Sc3PbC (#221), biaxially strained by +0.75% in the (001) plane / PBE / V/N: 19.2 Å3/atom
Y2CrCoO6 (P-6m2) / r2SCAN / DOS within ~0.2 eV of E_F: 0.530 states/eV per atom / spin polarization near the Fermi level: -43.93 % / maximum atom-resolved spin moment: 2.834 Bohr magnetons
Cs2AgYCl6 (#225) / HSE06@PBE / theoretical minimum direct energy gap: 5.958 eV
Sn3Si3N8 (P-6) / HSE06 / theoretical minimum direct energy gap: 2.821 eV
MoSSe (P-6m2), +1% uniaxial strain along [11-20] / LDA / theoretical energy gap: 0.57 eV [experiment: MoSSe (P3m1): band gap = 1.96 eV (film, 1 layer, 13 K, scanning tunnelling spectroscopy)]
ordered Hf0.5Ti0.5TaO4 (#35) / PW91 / DOS within ~0.4 eV of E_F: 0.446 states/eV per atom / spin polarization near the Fermi level: 41.91 % / maximum atom-resolved spin moment: 0.711 Bohr magnetons
NbFeB (#69) / PBE / DOS within ~0.4 eV of E_F: 0.731 states/eV per atom / maximum atom-resolved spin moment: 1.784 Bohr magnetons
TiSiC2 (P63mc) / PBEsol / V/N: 11.6 Å3/atom
cubic potassium cadmium fluoride / r2SCAN / V/N: 16.8 Å3/atom [experiment: KCdF3 (Pnma): volume = 16.13 Å³/atom (diffraction)]
NaAuCl2 (#38), under 3 GPa / PBEsol (remark: doubtful) / unit-cell parameter a: 3.979 Å / longest center-to-vertex distance in the Na coordination polyhedron: 3.096 Å
Cd2BiBr (#187), using the Mn2BiBr cell parameters / PBE / average nearest-neighbor distance ⟨d_NN⟩: 2.912 Å / ⟨d_NN⟩ (Cd site, 7-fold coordination): 2.964 Å
TaW5Mo2 (#6), biaxially strained by +2% in the (010) plane / rev-vdW-DF2 / DOS within ~0.2 eV of E_F: 0.436 states/eV per atom
cubic perovskite lead metastannate / HSEsol / theoretical energy gap: 3.05 eV [experiment: PbSnO3 (Fd-3m): band gap = 2.8 eV (powder, UV-vis diffuse reflectance)]
MgCu2 (I4/mmm), -3% uniaxial strain along [100] / PW91 / DOS within ~0.2 eV of E_F: 0.324 states/eV per atom / average electron speed at the Fermi level: 10.41 10⁵ m/s
HfSSe, sheet / SCAN / theoretical energy gap: 0.94 eV
AlZrN2 (#166) / PET-MAD-S 1.6 (machine-learned potential) / C44: 133.0 GPa / ν (Hill average): 0.246 / longitudinal sound velocity v_l (polycrystalline): 8.569 km/s / transverse sound velocity v_t of the polycrystalline aggregate: 4.974 km/s / θ_D from elastic constants: 756.0 K
rock-salt cadmium telluride (#225), biaxially strained by -1.5% in the (001) plane / r2SCAN / DOS within ~0.2 eV of E_F: 0.331 states/eV per atom / average electron speed at the Fermi level: 5.201 10⁵ m/s / ΔE vs. the undeformed cell: 4.447 meV per atom / half-trace of the in-plane stress tensor (compression negative): -1.612 GPa
Sr2CaTeO6 (#12) / PET-OMat-S (machine-learned potential) / V/N: 14.4 Å3/atom [experiment: Sr2CaTeO6 (P21/c): volume = 13.91 Å³/atom (diffraction)]
PtCo2NiB4 (Pm), -1.5% biaxial strain in the (100) plane, other dimensions held / PET-OMat-S (machine-learned potential) / ΔE vs. the undeformed cell: 7.392 meV per atom / half-trace of the in-plane stress tensor (compression negative): -9.507 GPa
ordered Sn0.25Si0.75O2 (#156) / MACE-MPA-0 (machine-learned potential) / lowest zone-centre optic mode frequency (negative when imaginary): -208.6 1/cm
Rb2SbBr6 (Fm-3m), -3% biaxial strain in the (001) plane, other dimensions held / RPBE / DOS within ~0.2 eV of E_F: 0.294 states/eV per atom
SrCd2Ge2 (#139), using the SrZn2Ge2 cell parameters / optB88-vdW / DOS within ~0.2 eV of E_F: 0.312 states/eV per atom
GeSi5C6 (#157), biaxially strained by +0.5% in the (10-10) plane / PET-OMat-S (machine-learned potential) / V/N: 10.9 Å3/atom
Ba2ZnBiSb (#46), biaxially strained by -1.2% in the (100) plane / PBE / unit-cell parameter a: 7.175 Å / b-axis length: 14.26 Å / lattice constant c: 7.253 Å / ρ_calc: 6.004 g/cm^3 / average nearest-neighbor distance ⟨d_NN⟩: 3.057 Å / shortest Bi–neighbor distance in the first coordination shell: 2.876 Å